Computed values

compound, symmetry, functional, result, experiment
FeAl2, Pnma, DFT (r2SCAN), shortest Fe–Al bond length 2.47 Å, -
MgZn₂SeO₆, "C2/c, monoclinic", r2SCAN + spin-orbit coupling, spin-orbit-induced spin splitting in the valence band 0.00 meV; VB spin-splitting coefficient α 0.00 eV Å; conduction-band spin splitting 0.00 meV; conduction-band spin-splitting coefficient α 0.00 eV Å, -
Zr₆ON, "R32, rhombohedral", DFT (r2SCAN), absorptive part of the interband relative permittivity at 0.5 eV 52; absorptive part of the interband relative permittivity at 0.75 eV 42; absorptive part of the interband relative permittivity at 1 eV 34; absorptive part of the interband relative permittivity at 1.25 eV 30; absorptive part of the interband relative permittivity at 1.5 eV 26; absorptive part of the interband relative permittivity at 2 eV 21, -
Ni2PdTe4, Fd-3m, DFT (r2SCAN), principal EFG component Vzz at the Ni site -1.48 ×10²¹ V/m²; asymmetry parameter of the electric field gradient at Ni 0.00; Ni quadrupolar coupling magnitude 5.80 MHz; position of the highest-frequency peak in the nickel NQR spectrum 2.90 MHz; principal EFG component Vzz at the Pd site 0.00 ×10²¹ V/m²; principal EFG component Vzz at the Te site 3.83 ×10²¹ V/m², -
lithium uranium chloride (Li₂UCl₆), "P-31c, trigonal", r2SCAN+rVV10, opposite-spin valence band edge below the VBM 2.26 eV; energy separation between the spin-up and spin-down conduction band minima 0.77 eV, -
delta′-niobium mononitride, "P6₃/mmc, hexagonal", DFT (r2SCAN), bare intraband plasma frequency ħω_p 3.10 eV; smallest eigenvalue of the unscreened plasma frequency tensor 2.91 eV; lowest-energy plasmon 12.36 eV; interband threshold energy Eib 0.59 eV; solar absorptance αs (opaque) 56 %; T_vis of a 10 nm film 24 %, "NbN (Fm-3m): plasma energy 8.89 eV (film, Drude-Lorentz fit to a published dielectric function)"
BaSrCdSbP, "Cmc2₁, orthorhombic", r2SCAN+rVV10, Sb quadrupolar coupling magnitude 287 MHz; position of the highest-frequency peak in the antimony NQR spectrum 80.6 MHz; principal EFG component Vzz at the P site -6.12 ×10²¹ V/m²; asymmetry parameter of the electric field gradient at P 0.68, -
Y4AlSi3, Pmm2, DFT (r2SCAN), 44 component of the elastic stiffness tensor in Voigt notation 59.6 GPa; 55 component of the elastic stiffness tensor in Voigt notation 46.9 GPa; 66 component of the elastic stiffness tensor in Voigt notation 92.7 GPa, -